{"formula": "rhombohedral LaUN₂", "sg": "R-3m", "xc": "DFT-r2SCAN", "ΔEf [eV per atom]": -1.6}
{"formula": "trigonal Tl₂SnTe₂", "sg": "P-3m1", "xc": "DFT-HSE06", "calculated energy gap [eV]": 0.0}
{"formula": "orthorhombic KPt₄Ge", "sg": "Cmcm", "xc": "DFT-r2SCAN", "mass per unit volume [g/cc]": 12.39, "atomization energy per atom [eV per atom]": 4.91, "total DOS at the Fermi energy [per eV per atom]": 0.60}
{"formula": "monoclinic CaLu₂O₄", "sg": "P2/m", "experimental value": "CaLu2O4 (CaFe2O4 type, Pnma): density 8.09 g/cm³ (single crystal, X-ray diffraction)", "xc": "r2SCANh", "calculated minimum direct band gap [eV]": 4.24, "mass per unit volume [g/cc]": 7.21}
{"formula": "cubic MoF₃", "sg": "Fd-3m", "experimental value": "MoF3 (Pm-3m): volume 14.81 Å³/atom (diffraction)", "xc": "r2SCAN+U", "volume per atom [Å³/atom]": 21}
{"formula": "orthorhombic PdTlPb₂", "sg": "Cmce", "xc": "DFT-r2SCAN", "ΔEf [eV per atom]": -0.2}
{"formula": "Na4HgCd2Al", "sg": "P-4m2", "case": "no spin", "xc": "DFT-r2SCAN", "volume per atom [Å³/atom]": 23}
{"formula": "tetragonal Ba₂OTe", "sg": "P4/nmm", "experimental value": "optical gap 2.93 eV (for light polarised perpendicular to c, at an unstated temperature, by optical absorption, on a thin flake of a single crystal)", "xc": "r2SCAN+rVV10", "calculated minimum direct band gap [eV]": 2.10}
{"formula": "Eu4Be3Ge3F2", "sg": "R3m", "xc": "DFT-r2SCAN", "remark": "metallic, and in good metals electrons carry most of the heat", "Debye-averaged speed of sound [km s⁻¹]": 3.16, "highest acoustic velocity v_max over all propagation directions [km s⁻¹]": 4.81, "slowest speed of sound in any crystal direction [km s⁻¹]": 2.76, "acoustic impedance Z (polycrystal) [MRayl]": 29.6, "minimum lattice thermal conductivity at room temperature (Cahill model) [W/(m·K)]": 0.74}
{"formula": "orthorhombic Cs₂CrF₄", "sg": "Immm", "xc": "r2SCAN+U", "mass per unit volume [g/cc]": 4.72}
{"formula": "rhombohedral Cu₃Hg(OH)₆Cl₂", "sg": "R-3m", "xc": "constrained RPA (on PBEsol's bands without spin)", "on-site Coulomb repulsion U in the frontier d bands from constrained RPA [eV]": 2.6, "cRPA U/W ratio of the frontier d bands": 2.05, "energy cost of moving an electron between two ions divided by the hopping broadening of its orbitals": 1.78}
{"formula": "Li7Co3O10", "sg": "C2/m", "xc": "r2SCAN+U", "largest atomic magnetic moment [Bohr magnetons]": 1.47, "Js [T]": 0.00, "energetic preference for ferromagnetism over the lowest-lying alternative ordering [meV per magnetic atom]": -1}